According to r²SCAN, CuTl3Sb2Te2 (P-4m2) has a density of states within about 0.2 eV of the Fermi level of 0.122 states/eV per atom.

At the r²SCAN level, HfNi₅ (Cmmm) shows a volume of 11.9 Å³/atom.

According to r²SCAN, scheelite-type strontium molybdate (I4₁/a) ((001) plane strained biaxially by +0.75%) (remark: without LO-TO splitting) has a highest zone-center phonon of 899 cm-1. When unstrained SrMoO4 (I41/a) is measured, the highest zone-centre phonon is 888 cm⁻¹ (spontaneous Raman).

According to GAM, InGa4Sb2P3 (Cm) has a formation energy of -0.17 eV/atom.

According to r²SCAN, Mn₃CdTe₄ (P-43m) (remark: not the ground state) has a formation energy of -0.56 eV/atom.

According to HISS, calcium metagermanate perovskite (Pnma) (under uniaxial strain of +1% in the [001] direction, other dimensions fixed) has a calculated band gap of 4.71 eV.

According to r²SCAN, LuRuSn (P4/nmm) (same cell size and shape as LaRuSn) has a density of states within about 0.2 eV of the Fermi level of 0.693 states/eV per atom, a Drude plasma energy (mean over directions) of 3.140 eV, a Drude plasma energy (in the basal plane) of 3.295 eV, a Drude plasma energy (along c) of 2.805 eV, a resistivity times mean free path, ρλ (mean over directions) of 19.31 10⁻¹⁶ Ω m² and a resistivity times mean free path, ρλ (in the basal plane) of 17.84 10⁻¹⁶ Ω m².

At the PET-OMat-S (machine-learned potential) level, TaCuSi₂ (P4/nmm) shows a shear modulus (Hill average) of 74.02 GPa, a Young's modulus (Hill average) of 192.5 GPa, an elastic constant C11 of 230.6 GPa, an elastic constant C12 of 168.5 GPa, an elastic constant C13 of 112.4 GPa and an elastic constant C33 of 213.1 GPa.

At the SevenNet-0 (machine-learned potential) level, ordered Ca₀.₅Sr₁.₅Zn (P4mm) shows a bulk modulus of 17 GPa.

At the PET-OMat-S (machine-learned potential) level, MnNiF₆ (R-3) shows a volume of 12.3 Å³/atom.

According to r²SCAN, Ca₂MgS₃ (Cc) has a mean distance from the S site to its 4 nearest neighbours of 2.635 Å.

According to rVV10, mercury(II) cyanamide (P2₁/c) has a volume of 15.7 Å³/atom. Measurements on it find a volume of 15.25 Å³/atom (diffraction).

At the BLYP level, barium orthovanadate (R-3m) shows a calculated band gap of 3.55 eV. Experiment gives Ba3V2O8 (R-3m) an optical gap of 4.0 eV (rhombohedral, fundamental absorption boundary, optical absorption).

According to SevenNet-l3i5 (machine-learned potential), CaLaSe₂ (R-3m) has a lowest optical phonon at the zone centre (negative if imaginary) of 99.19 cm⁻¹.

At the optB86b-vdW level, wurtzite CdSe (P63mc) (-1.5% biaxial strain in the (0001) plane) shows a volume of 28.6 Å³/atom. In experiments on unstrained CdSe (P63mc), the volume is 28.05 Å³/atom (diffraction).

According to r²SCAN, TaW₂Ru (C2/m) has a density of 17.09 g/cm³, a mean distance to the nearest neighbour of 2.702 Å, a lattice constant a of 5.404 Å, a lattice constant b of 8.938 Å, a lattice constant c of 2.773 Å and a β of the conventional cell of 109.5 °.